First-principles data

tetragonal CuTlS (space group P4/nmm) by r²SCAN -> static dielectric constant κ 42.2
Na2MgSiS4 (space group I-4) by r²SCAN -> static dielectric constant κ 7.9
trigonal TaCeLaO6 (space group P321) by r²SCAN -> static dielectric constant κ 27.9
monoclinic CsLaSe2O8 (space group P21/c) by r²SCAN -> static dielectric constant κ 8.3
cubic TaCu3Te4 (space group P-43m) by r2SCAN+rVV10 -> static dielectric constant κ 9.2
monoclinic TaO3CN (space group P21) by r²SCAN -> static dielectric constant κ 16.5
monoclinic NaNO3 (space group Cc) by GGA-PBEsol -> static dielectric constant κ 5.9; vs expt.: NaNO3 (R-3c): static permittivity 5.2 (293 K)
orthorhombic MgBaF4 (space group Cmc21) by r2SCAN+rVV10 -> static dielectric constant κ 9.9; vs expt.: MgBaF4 (Cmc21): static permittivity 10 (film)
HgVO3 (space group P21/c) by r2SCAN+rVV10 -> static dielectric constant κ 15.6
trigonal B2O3 (space group P32) by r²SCAN -> static dielectric constant κ 6.5; vs expt.: B2O3 (amorphous): static permittivity 3.2 (trace sodium oxide impurity)
trigonal CdAgTlSe2 (space group P3m1) by r2SCAN+rVV10 -> static dielectric constant κ 21.5
monoclinic FeGeS (space group P21/c) by r²SCAN -> static dielectric constant κ 33.8
rhombohedral ThZnN2 (space group R-3m) by r2SCAN+rVV10 -> static dielectric constant κ 15.9
rhombohedral NaAsF6 (space group R3) by r²SCAN -> static dielectric constant κ 3.2
Ba2LaSbO6 (space group R-3) by GGA-PBEsol -> static dielectric constant κ 23.9; vs expt.: static permittivity 15.8 (polycrystal, resonant modes of a filled microwave cavity)
tetragonal GaAgGeSe4 (space group I-4) by r2SCAN+rVV10 -> static dielectric constant κ 9.9
rhombohedral KSbO3 (space group R-3) by r²SCAN -> static dielectric constant κ 7.1
monoclinic Pb2Cs3F7 (space group C2/c) by r²SCAN -> static dielectric constant κ 12.1
2H-MoS2 by r2SCAN+rVV10 -> static dielectric constant κ 11.8; vs expt.: static permittivity 6.28 (2H, single crystal, along c, 298 K, derived from single-oscillator fit, infrared reflectance)
rhombohedral BiTlSe2 (space group R-3m) by r2SCAN+rVV10 -> static dielectric constant κ 84.6
cubic ScAgS2 (space group Fd-3m) by r²SCAN -> static dielectric constant κ 29.6
tetragonal MgLiPS4 (space group I-4) by r²SCAN -> static dielectric constant κ 6.4
Bi2HgSe2Cl4 (space group Pnnm) by GGA-PBEsol -> static dielectric constant κ 34.1
AgI (space group P3m1) by r²SCAN -> static dielectric constant κ 10.8; vs expt.: AgI (sphalerite, F-43m): static permittivity 10